| Formula | Symmetry | Case | expt. | Theory | Remark | Result |
|---|---|---|---|---|---|---|
| InGa3Se3S | P3m1 | uniaxial strain ∥ [0001]: +1.5%, transverse dimensions constant | - | PBE+D3(BJ) | doubtful | relative permittivity εr (electronic contribution, averaged over directions) 7.454 |
| Lu3ZrN4 | Pm-3m | - | - | GGA-PBE | doubtful | D(E) averaged from about 0.2 eV below to about 0.2 eV above EF 0.133 states/eV per atom |
| BN | - | 2D sheet | - | GGA-PBEsol | - | calculated energy band gap 4.64 eV |
| HfZrSi2O8 | I-4m2 | (001)-plane biaxial strain: +4.5% | - | SevenNet-l3i5 (machine-learned potential) | - | V/N 11.9 Å³/atom |
| Y3Mn6Al2 | I-42m | - | - | GGA-PBE | - | net spin moment 0.00 Bohr magnetons per atom |
| TiTaAl2 | C2/m | - | - | DFT-LDA | - | elastic Debye temperature θD 414.9 K |
| NbReS4 | P-6m2 | - | NbReS4 (alloy, P-6m2): optical gap = 1.03 eV (1 layer, FTIR absorption onset) | DFT-LDA | - | calculated energy band gap 0.00 eV |
| cubic SrSnO3 | Pm-3m | -1% strain applied along the [001] axis | unstrained SrSnO3 (Pnma): volume = 13.07 Å³/atom (diffraction) | PET-MAD-S 1.6+D3(BJ) (machine-learned potential) | - | V/N 13.2 Å³/atom |
| Ga6Se7 | P21/m | - | - | GGA-PBE | - | V/N 25.3 Å³/atom |
| CdI2-type MgBr2 | - | - | formation enthalpy = -524 kJ/mol (298 K) | r2SCAN+D3(BJ) | - | E_f -1.91 eV atom⁻¹ |
| SrCaAl4Si4 | P2/m | (001)-plane biaxial strain: -3% | - | revTPSS | doubtful | D(E) averaged from about 0.2 eV below to about 0.2 eV above EF 0.106 states/eV per atom |
| Sr2TiSnO6 | I4/m | (100)-plane biaxial strain: -3% | - | GGA-PBEsol | - | unit-cell parameter c 7.789 Å; calculated density 6.030 g/cc; mean distance to the closest neighbouring atom 2.056 Å; shortest Sn–neighbor distance in the first coordination shell 1.997 Å; maximum first-shell Sn–neighbour separation r_max 2.047 Å; εzz (z normal to the (100) plane) 2.335 % |
| TaWMo2Si8 | Cmm2 | at 3 GPa | - | r2SCAN+rVV10 | - | V/N 13.4 Å³/atom |
| Ba2TiSnO6 | P4/mmm | under biaxial strain of +3% in the (001) plane, other dimensions fixed | - | GGA-PBEsol | doubtful | directional harmonic mean hole mass ⟨1/mh*⟩⁻¹ 1.099 m₀; total energy per atom referenced to zero strain 25.49 meV per atom |
| ZrPtS4 | P-1 | - | - | DFT-LDA | - | electron band mass 0.85 m₀ |
| TiP-type MoC | - | - | a = 2.932, c = 10.97 Å (γ', TiP type, probably stabilised by oxygen or other impurities); MoC (phase not stated): density = 8.78 g/cm³ (293 K, theoretical, from lattice parameters) | GGA-PBEsol | - | calculated density 8.750 g/cc; mean distance to the closest neighbouring atom 2.181 Å; unit-cell edge length a 2.892 Å; unit-cell parameter c 11.31 Å; mean distance d_avg of the 6 nearest atoms from the C site 2.188 Å |
| Nb3CrN4 | Imm2 | - | - | GGA-PBEsol | - | unit-cell edge length a 2.889 Å; cell length b 11.15 Å; unit-cell parameter c 4.974 Å; calculated density 8.015 g/cc; mean distance to the closest neighbouring atom 2.139 Å; shortest Nb–neighbor distance in the first coordination shell 2.141 Å |
| Si | C2/m | - | Si (Fd-3m): bulk modulus = 99 GPa (experimental reference value) | GGA-PBE | - | bulk modulus B 81 GPa |
| YIn3Al2N6 | Cm | - | - | PET-OMAD-S (machine-learned potential) | - | bulk modulus B 146 GPa |
| Co2Ni2GeSi3 | Pm | - | - | RPBE | - | E_f -0.39 eV atom⁻¹ |
| Hf3W3Zn4 | Amm2 | - | - | PET-OMAD-S (machine-learned potential) | - | V/N 16.2 Å³/atom |
| 2H-Si0.5Ge0.5 | - | -1.5% strain applied along the [11-20] axis | - | GFN1-xTB (tight binding) | - | lowest Γ-point phonon frequency excluding acoustic modes (imaginary reported as negative) 61.50 cm-1 |
| CrPS4 | - | 2D sheet, +1% equibiaxial in-plane strain | - | GGA-PBE | - | net spin moment 0.50 Bohr magnetons per atom |
| LuCrO3 | Pnma | at 3 GPa | - | PBE0 | not the ground state | calculated energy band gap 5.01 eV |